Simulation summary

We ran DFT (r2SCAN) on RuZnSn₄ in I4/mcm and found that its magnetic moment is 0.00 Bohr magnetons per atom. When ordered K₀.₅Na₀.₅LiSO₄ in P3̄m1 is calculated with r2SCAN+rVV10, the magnetic moment is 0.00 Bohr magnetons per atom. We ran DFT (r2SCAN) on Tl3BiSnSe4 in P3m1 and found that its formation energy from the elements is -0.45 eV/atom. When CsTlSnTe₅ in I4/mcm (temperature: 300) is calculated with Boltzmann equation in PET-MAD, on a structure that the potential relaxed and DFT didn't, the relative coherence contribution to the lattice thermal conductivity at room temperature (BTE, machine-learned potential) is 32 %, the four-phonon scattering fraction for heat-carrying phonons at room temperature (BTE, MLIP) is 15 % and the Λ at κ_cum/κ_L = 0.5 (MLP-based phonon BTE, 300 K) is 5.5 nm. When NH4BI4 in I41/a is calculated with DFT (r2SCAN), the calculated band gap E_g is 2.91 eV. When Li₃CuS₂ in P4̄m2 (temperature: 300, doping: 19) is calculated with DFT (r2SCAN), the N_v*K* for 10¹⁹ holes/cm³ at room temperature is 2.4, the peak thermoelectric power factor (PF) for holes at room temperature with a constant relaxation time of 10 fs is 14.2 μW/(cm K²), the maximum p-type power factor along the best axis at room temperature (τ = 10 fs) is 16.7 μW/(cm K²) and the p-type power factor anisotropy at room temperature (best-axis peak over worst-axis value at the same doping) is 1.8. When Nb₂AlB₃ in P6/mmm is calculated with DFT (LDA), the volume per atom is 10.6 Å³/atom. We ran vdW-DF-cx on rock-salt barium monosulfide in Fm3̄m and found that its volume per atom is 31.9 Å³/atom. In experiments on it, the volume is 32.58 Å³/atom (diffraction). We ran DFT (r2SCAN) on A15 V₃Ir and found that its formation energy from the elements is -0.56 eV/atom. When Ca2La3Ge3 in P63/mcm is calculated with r2SCAN+rVV10, the degree of current spin polarization (negative when minority-spin dominated) is 35 %, the rms Fermi velocity is 3.38 10⁵ m/s, the ω_p,min over all directions is 1.17 eV, the resistivity × mean free path (ρλ) is 116.8 10⁻¹⁶ Ω m², the ρλ along the best axis is 112.2 10⁻¹⁶ Ω m² and the resistivity–mean free path product along the least favorable axis is 119.2 10⁻¹⁶ Ω m². When HgIn2Se2 in P-3m1 is calculated with r2SCAN+rVV10, the calculated Kane energy parameter of the lowest vertical band-to-band transition is 3.79 eV. We ran hybrid DFT (HSE06) on PtSnS in Pca21 and found that its calculated min. direct gap is 1.25 eV, its density is 9.98 g/cm^3 and its decomposition energy ΔE_d (compound minus competing phases) is -89 meV per atom. As measured, PtSnS (orthorhombic) has a density of 10.06 g/cm³ (X-ray density). When Ba₂SnSi₂O₈ in P4bm is calculated with G0W0 from r2SCAN, the smallest vertical quasi-particle gap at the G₀W₀ level with an r²SCAN reference is 5.69 eV and the offset of the smallest direct gap above the band gap in G0W0 starting from r2SCAN is 0.07 eV. When Li₂PtGa in F4̄3m is calculated with DFT (r2SCAN), the density is 8.51 g/cm^3, the cohesive energy per atom is 3.61 eV/atom and the density of states at the Fermi level is 0.33 per eV per atom. When LuInF6 in R-3 is calculated with DFT (r2SCAN), the static dielectric constant ε_0 is 5.7. We ran DFT (r2SCAN) on CsCl-type VTc and found that its ρ(300 K) for 8 nm × 8 nm wire from r2SCAN is 20.1 μΩ-cm.